Calculated properties

Crystal; Space group; Case; Method; Remark; Result; lab value
MgCu4P2; R-3m; -; HSE06; -; calculated energy band gap 0.00 eV; -
orthorhombic SiI₃F; Pnma; at a pressure of 4.5 GPa; rVV10; -; volume 29.2 Å³ per atom; -
monoclinic VPt₄Ni₃Si₄; Pm; -; BEEF-vdW; -; DOS near EF (about ±0.4 eV) 0.590 states/eV per atom; -
Cs2Co2Si2O7; Pnn2; -; r2SCAN; -; calculated gap between occupied and unoccupied bands at the sampled k-points (may overestimate the band gap, reported as 0 below 0.1 eV) 1.74 eV; -
Y2ZnMnO6; C2/m; spins alternating (010) planes; HSE06; -; calculated energy band gap 3.56 eV; -
FePd2Au; P4/mmm; spins parallel; BEEF-vdW; -; magnetization M 0.90 μB per atom; -
MnRu3; Pmmn; +2.4% biaxial strain in the (001) plane, other dimensions held; PBEsol; -; magnetization M 0.13 μB per atom; -
ZrSeTe; C2/m; +1.6% uniaxial strain along [010], other dimensions held; vdW-DF-cx; -; calculated energy band gap 0.00 eV; -
monoclinic B₄SbAsP₂; Pm; shear strain of +1.5% between the [010] and [001] directions; GLLB-SC; -; calculated lowest direct band-gap energy E_dir 0.851 eV; -
hexagonal MnCN₂ (manganese carbodiimide); P6₃/mmc; at the lattice parameters of CoCN₂; PBEsol; -; magnetization M 0.57 μB per atom; -
monoclinic SrCr₂O₅; P2₁/m; -; HISS; doubtful; harmonic average of the effective mass of holes over crystal directions 2.143 m0; -
CdTa2O6; P42/mnm; -; PBEsol; -; "G_Hill 74.53 GPa; Hill Young's modulus EH 198.6 GPa; elastic stiffness c11 247.9 GPa; elastic stiffness c12 170.4 GPa; elastic stiffness c13 149.0 GPa"; -
tetragonal Sc₂Pt₈Bi; P4/mmm; -; PBEsol; -; E_f -0.79 eV/atom; -
cubic ZnCd₃Te₄; Pm3̄m; -; LDA; -; DOS near EF (about ±0.2 eV) 0.551 states/eV per atom; -
monoclinic IrPt₅; C2/m; at a pressure of 4 GPa; HSE06; -; calculated energy band gap 0.00 eV; -
trigonal Sn₃SSe₃Te₂; P3m1; ordered, space group P3m1, 12% unlike pairs; mTASK; -; DOS near EF (about ±0.4 eV) 0.153 states/eV per atom; -
monoclinic Mg₅FeS₆; C2/m; -; PBEsol; -; magnetization M 0.33 μB per atom; -
NpBr4; I41/amd; -; PBEsol; -; magnetization M 0.60 μB per atom; -
Hf2PdN; Cmcm; -; SevenNet-l3i5 (machine-learned potential); -; E_f -1.18 eV/atom; -
Tl3GaAlSb5; Imm2; -; OFR2; -; DOS near EF (about ±0.2 eV) 0.055 states/eV per atom; -
tetragonal Ba₂MnMoO₆; P4/mmm; -; MACE-MPA-0 (machine-learned potential); -; volume 14.3 Å³ per atom; Ba2MnMoO6 (Fm-3m): volume = 13.62 Å³/atom (diffraction)
tetragonal Ni₄InSn₂Sb; I4/mmm; -; LDA; without LO-TO splitting; highest-frequency Γ mode without LO–TO splitting 213 cm-1; -
monoclinic InGaCl₆; C2; -; LDA; -; "harmonic average of the effective mass of holes over crystal directions 1.814 m0; G_Hill 11.08 GPa; Hill Young's modulus EH 28.38 GPa; Poisson's ratio (Voigt–Reuss–Hill average) 0.280"; -
orthorhombic Bi₂TeO₆; Cmce; uniaxial strain ∥ [010]: +2%, transverse dimensions constant; DD-r²SCANH; -; calculated lowest direct band-gap energy E_dir 3.185 eV; -